Computed values

As measured, SiO2 (P6222) has a volume of 13.23 Å³/atom (diffraction). According to SevenNet-l3i5+D3(BJ) (machine-learned potential), beta-quartz silica has a volume per atom of 13.8 Å³/atom. According to GGA-PBEsol, InNaO in No. 123 has a volume per atom of 16.6 Å³/atom. According to PBE+D3(BJ), WVS4 in No. 164 has a volume per atom of 16.9 Å³/atom. At the AM05 level, Pb2ZnS2Se in Cm (remark: doubtful: the cell's symmetry or starting geometry may have kept it from a lower structure) shows a volume per atom of 23.6 Å³/atom. When NbC (Fm-3m) is measured, the volume is 11.16 Å³/atom (diffraction). At the GGA-PBE level, rock-salt niobium monocarbide in No. 225 shows a volume per atom of 11.3 Å³/atom. According to GGA-PBE, SnFeGe in No. 46 (alternating spin-up and spin-down (110) planes) has a volume per atom of 16.9 Å³/atom. According to PET-MAD-S 1.6 (machine-learned potential), Nb7Co6 in R-3m (+0.5% uniaxial strain along [0001]) has a volume per atom of 14.3 Å³/atom. According to GGA-PBEsol, InBAl2N4 in No. 8 has a volume per atom of 10.3 Å³/atom.